When Zn3BeO4 (zinc beryllium oxide) in Pmn21 is calculated with HSE06, the volume is 10.4 A^3/atom.
We ran r2SCAN on Ti5PbC4 (titanium lead carbide) in P63/mmc and found that its volume is 12.2 A^3/atom.
We ran r2SCAN+rVV10 on ordered In0.5Ga0.5As in Pmc21 and found that its volume is 25.2 A^3/atom.
In experiments on Ti3O5 (C2/m), the volume is 10.93 Å³/atom (diffraction). We ran r2SCAN+U on Ti3O5 (titanium oxide) in C2/m and found that its volume is 11.2 A^3/atom.
We ran r2SCAN+rVV10 on SrIn2Se2 (strontium indium selenide) in R-3m and found that its volume is 29.1 A^3/atom.
When RbCd26S26F in Fm-3m is calculated with r2SCANh, the volume is 20.4 A^3/atom.
When La7Cu8RhO16 (lanthanum copper rhodium oxide) in P-1 is calculated with r2SCANh, the volume is 17.1 A^3/atom.
We ran r2SCAN+rVV10 on SnV2Br6 (tin vanadium bromide) in C2/m and found that its volume is 29.1 A^3/atom.
When AsO11SeUV in P-1 is calculated with r2SCAN+D4, the volume is 16.1 A^3/atom.
We ran r2SCAN on the Ca-Pd-Sn compound Ca2Pd2Sn in P4/mbm (spin-paired calculation) and found that its volume is 22.4 A^3/atom.
When C3O8Sc10 in P-1 is calculated with r2SCAN, the volume is 11.9 A^3/atom.
We ran r2SCAN on the Ta-W compound TaW8 in P-3m1 and found that its volume is 16.1 A^3/atom.